Compound & Space group & Case & Method & Result & lab value \\
\hline
rhombohedral BaBi$_{2}$Al$_{2}$O$_{7}$ & R32, rhombohedral & (0001)-plane biaxial strain: -1.5% & PBEsol & energy relative to the unstrained structure 3.345 meV per atom; average in-plane stress (tensile positive) -2.053 GPa & - \\
tetragonal Ir$_{2}$Au & I4/mmm, tetragonal & in the Ir$_{2}$Pt lattice & PBEsol & calculated band gap 0.00 eV & - \\
trigonal Mn$_{2}$PtNi$_{9}$ & P$\bar{3}$m1, trigonal & - & PBEsol+DMFT & largest persistent d-electron local moment in the paramagnet 3.635 μ_B; largest equal-time local magnetic moment of any d shell 3.773 μ_B & - \\
tetragonal MgTi$_{2}$Sn & P4/mmm, tetragonal & - & PET-MAD-S 1.6 (machine-learned potential) & compression modulus 90 GPa & - \\
hexagonal ScTe (scandium monotelluride) & P$\bar{6}$m2, hexagonal & - & MS-B86bl & V/N 25.6 Å³ per atom & ScTe (P63/mmc): volume = 24.71 Å³/atom (293 K, diffraction) \\
La3Y3Bi3Te2Se & Cm & at 1 GPa & r²SCAN & V/N 31.5 Å³ per atom & - \\
cubic MoRu & Pm$\bar{3}$m, cubic & - & PBEsol+SOC & calculated band gap 0.00 eV & Mo0.5Ru0.5 (alloy): band gap = 0 eV (a metal, no gap) \\
LaPdGaSi & R3m & - & PBEsol & DOS near E$_{F}$ (about ±0.2 eV) 0.452 states/eV per atom; avg. Fermi velocity v$_{F}$ 5.039 10⁵ m/s; Hill shear modulus 44.09 GPa; Hill-averaged Young's modulus 115.3 GPa; C11 187.2 GPa; C12 88.73 GPa & - \\
monoclinic Ba$_{2}$HgAsSb & P2$_{1}$/m, monoclinic & - & r²SCAN & V/N 37.1 Å³ per atom & - \\
rock salt scandium monoselenide & Fm$\bar{3}$m, cubic & - & LAK & V/N 21.1 Å³ per atom & volume = 20.09 Å³/atom (diffraction) \\
trigonal SrMg$_{2}$N$_{2}$ & P$\bar{3}$m1, trigonal & +1.5% axial strain along [1$\bar{1}$00] at fixed cross-section & r²SCAN & mean nearest-neighbour (NN) spacing 2.286 Å; shortest N–neighbor distance in the first coordination shell 2.170 Å; maximum first-shell N–neighbour separation r$_{max}$ 2.212 Å & - \\
trigonal NbMoSe$_{3}$Te & P3m1, trigonal & (0001)-plane biaxial strain: -2% & r²SCAN & DOS near E$_{F}$ (about ±0.2 eV) 0.524 states/eV per atom & - \\
orthorhombic Mo$_{3}$W$_{5}$ & Cmmm, orthorhombic & - & SCAN+rVV10 & DOS near E$_{F}$ (about ±0.2 eV) 0.413 states/eV per atom & - \\
tetragonal Ti$_{4}$RuPd & P4/mmm, tetragonal & (001)-plane biaxial strain: -3% & PET-MAD-S 1.6 (machine-learned potential) & V/N 15.5 Å³ per atom & - \\
monoclinic Cu$_{2}$NiSiO$_{4}$ & P2/m, monoclinic & - & vdW-DF-cx & magnetic moment 0.25 μB per atom & - \\
cubic MgY$_{2}$Al & Fm$\bar{3}$m, cubic & - & LDA & V/N 23.4 Å³ per atom & - \\